First-principles data

According to HSE06, cubic FeRuBa2O6 (Fm-3m, no. 225) has a calculated band gap of 1.4 eV. According to PBEsol+SOC, AmO2 (Fm-3m) has a magnetic moment of 1.6 μ_B/atom. According to vdW-DF-cx, tetragonal AuRhV (I4mm, no. 107) (lattice fixed to that of NbRhAu) has a magnetic moment of 0.1 μ_B/atom. According to HSE06, tetragonal PtFeHf2Sb2 (I-42d, no. 122) ((001) biaxial strain, ε = -1.2%) has a calculated minimum direct energy gap of 1.906 eV, a hole effective mass (harmonic mean over directions) of 1.039 m0, a strain energy E_s of 5.475 meV atom⁻¹ and a mean in-plane stress σ_∥ (positive = tensile) of -3.776 GPa. At the PBEsol level, rhombohedral PbZrSr2O6 (R3, no. 146) shows an electron effective mass of 0.50 m0. At the LDA level, tetragonal MoZr2Cd (P4/mmm, no. 123) shows an electronic DOS in a window of about ±0.2 eV centered on the Fermi energy of 0.812 states/eV per atom. According to PBEsol, monoclinic SnInAu2 (Cm, no. 8) has a volume per atom of 22 Å³ per atom. At the WC level, monoclinic CrCa2SbO6 (C2/m, no. 12) (moments aligned ↑↑↓) shows a highest spin magnetic moment among all atomic sites of 2.579 μB and a total energy with respect to the solution started from parallel spins of 10.57 meV per Cr atom. As measured, CrCa2SbO6 (P21/c) has an ordered moment of 2.564 μB (for Cr, 2 K, neutron powder diffraction).